Simulation summary

The (0001) surface of Y8GeP3S4 (space group R-3m) (ending in half a plane of S over 4 Y) was studied in r²SCAN, where its work function equals 4.30 eV. Within r²SCAN, the δ-NbN(3 3 1) surface (outermost layer N, subsurface Nb) is found to have a work function of 3.89 eV. As measured, NbN (Fm-3m) has a work function of 4.72 eV (MOCVD film, few at.% C and O). the Mn₃B₄(0 1 1) surface (space group Immm, orthorhombic) (outermost layer Mn, subsurface Mn and B) was studied in r²SCAN, where its work function equals 3.83 eV. Within r²SCAN, the ScAuAl(0001) surface (space group P-62c, hexagonal) (outermost layer Au, subsurface 3 Al) is found to have a work function of 4.29 eV. the HfPd(1 1 1) surface (space group Pm-3m, cubic) (outermost layer Pd, subsurface Hf) was studied in r²SCAN, where its work function equals 3.82 eV. Within r²SCAN, the beta-NiAl(1 0 0) surface (outermost layer Al, subsurface Ni) is found to have a work function of 3.90 eV. As measured, NiAl (CsCl structure (B2), Pm-3m) has a work function of 4.81 eV ((110) face, photoemission low-energy cutoff). The (110) surface of chalcopyrite ZnGeSb2 (space group I-42d) (ending in ZnGeSb2 over ZnGeSb2) was studied in r2SCAN+rVV10, where its work function equals 4.68 eV. Within r²SCAN, the (011) surface of Zr7S12 (space group P-1) (ending in 2 S over 2 S, 2 Zr, 2 S and 2 Zr) is found to have a work function of 4.89 eV. Within r²SCAN, the (100) surface of Ni4GeSi3 (space group P21/m) (ending in half a plane of GeSi over 2 Si) is found to have a work function of 4.76 eV. Within r²SCAN, the (011) surface of Hf3CN2 (space group Immm) (ending in N over Hf and N) is found to have a work function of 3.71 eV. Within r²SCAN, the CuAl2-type FeSn₂(1 0 0) surface (outermost layer Sn, subsurface Fe) is found to have a work function of 4.47 eV. Within r²SCAN, the Mg₄Rh₇P₆(1 1 0) surface (space group Im-3m, cubic) (outermost layer Mg₂RhP₂, subsurface 2 Rh) is found to have a work function of 3.57 eV.